When a neutral vacancy on the Au sublattice (V_Au) in tetragonal Al3AuNi4 (P4/mmm, tetragonal) (32-atom simulation cell, with respect to the elemental phases) is calculated with r²SCAN, the formation enthalpy is 1.79 eV.
When Br substituting for Cl in a sheet of Y2GeCl2 (1 in 14) is calculated with r²SCAN, the cell parameter a is 4.081 Å, the out-of-plane distance between the outermost atoms is 6.563 Å, the ⟨dNN⟩ (dopant site, 3-fold coordination) is 2.971 Å and the areal strain based on area per atom is 0.200 %.
When Ga substituting for Zn (site 1 of 3) in YbZn11 (I41/amd) (1 in 22) is calculated with r2SCAN+D4, the density of states within about 0.4 eV of the Fermi energy is 0.771 states/eV per atom.
When neutral Y on the Ge site (Y_Ge) (site 1 of 2) in tetragonal Y8Ge5Te (I-4, tetragonal) (28-atom simulation cell, with respect to the elemental phases) is calculated with PET-OMat-S (machine-learned potential), the formation enthalpy is 4.21 eV.
We ran r²SCAN on Zr4TaN4 (I4/m) and found that its density of states within about 0.4 eV of the Fermi energy is 0.301 states/eV per atom.
We ran rVV10 on a 2D form of monoclinic RhBr3 (rhodium(III) bromide) (C2/m, monoclinic) (3-layer-thick film) and found that its calculated bandgap energy is 1.10 eV.
When hexagonal AlNb4GeC2 (P-6m2, hexagonal) is calculated with GGA-PBEsol, the density of states within about 0.4 eV of the Fermi energy is 0.415 states/eV per atom.
We ran optPBE-vdW on the (101) surface of IrNi4 (I4/m) (9.0 Å film) and found that its density of states within about 0.2 eV of the Fermi energy is 1.855 states/eV per atom, its DOS spin polarization near EF is -16.28 % and its highest spin moment of any atom is 0.425 μB.
When Fr2KCdF6 (I4/m) is calculated with GGA-PBEsol (remark: doubtful: the average over energy may be far from the value at the Fermi level itself, and can even change the other way), the density of states within about 0.4 eV of the Fermi energy is 0.610 states/eV per atom.
When a slab model of the (010) surface of TlF (thallium fluoride) (thickness ~9 Å, K replacing the outermost Tl atoms) is calculated with r²SCAN, the CBM depth below vacuum is 1.01 eV.
We ran r²SCAN on a substitutional Cl impurity at the P site (Cl_P) in tetragonal Ba4GeP (P4/mmm, tetragonal) (1 of 4 replaced) and found that its energy of substitution is -0.49 eV.
When beta-Cu2V2O7 (C2/c) is calculated with HSE06 (remark: not the ground state), the average volume per atom is 13.6 Å³/atom. In experiments on it, the volume is 13.30 Å³/atom (diffraction).
When tetragonal Ni2YSiP (I4mm, tetragonal) is calculated with vdW-DF-cx, the average volume per atom is 14.3 Å³/atom.
When the orthorhombic TaYN2O (100) surface (Pnma, orthorhombic) (5.7 Å slab) is calculated with r²SCAN, the ionization potential is 4.87 eV.
When orthorhombic MgCa2Se3 (Immm, orthorhombic) is calculated with r²SCAN, the cell parameter a is 4.075 Å, the unit-cell parameter b is 5.841 Å and the length of lattice vector c is 12.25 Å.
When the tetragonal Pd4Nb5As4 (110) surface (I4/m, tetragonal) (14.8 Å slab) is calculated with HSE06 (remark: doubtful: it includes the strain energy of another functional's geometry), the surface energy is 1.37 J m⁻².
We ran r²SCAN on a neutral Li vacancy (site 2 of 2) in Rb2Li2ZrTe4 (C2) (36-atom cell) and found that its average displacement of first-nearest-neighbor atoms away from the defect site is -0.003 Å and its largest displacement of a host atom is 0.131 Å.
We ran r²SCAN on a neutral vacancy on the Sn sublattice (V_Sn) in tetragonal SnCo2Mn (P4/mmm, tetragonal) (32-atom host supercell) and found that its average displacement of first-nearest-neighbor atoms away from the defect site is -0.098 Å and its largest displacement of a host atom is 0.206 Å.
When a substitutional Pt impurity at the Al site (Pt_Al) in wurtzite aluminum nitride (1 of 36 replaced) is calculated with GW (G0W0@r2SCAN), the calculated energy separation between the highest filled and lowest empty states is 2.145 eV.
We ran r²SCAN on the tetragonal InPt2U2 (100) surface (P4/mbm, tetragonal) (7.7 Å slab) (remark: not the ground state) and found that its magnetization M is 1.07 μB per atom.
We ran r²SCAN on the tetragonal TiHfB4 (100) surface (I-4m2, tetragonal) (6.4 Å slab) and found that its average nearest-neighbour interatomic distance is 1.949 Å, its vertical distance between the film's topmost and bottommost nuclei is 5.012 Å and its minimum nearest-neighbour distance is 1.697 Å.
We ran GGA-PBEsol on the tetragonal Zn4Mg5 (100) surface (I4/mmm, tetragonal) (8.7 Å slab) and found that its work function Φ is 3.48 eV.
We ran GGA-PBEsol on the rhombohedral AuK2Cs3As2 (11-20) surface (R-3m, rhombohedral) (11.9 Å slab) and found that its calculated min. direct gap is 0.389 eV.
When monoclinic wolframite-type copper tungstate (P2/c, monoclinic) is calculated with GAM (remark: not the ground state), the highest spin moment of any atom is 0.571 μB. Measurements on CuWO4 (triclinic cuproscheelite, P-1) find an ordered moment of 0.67 μB (for Cu).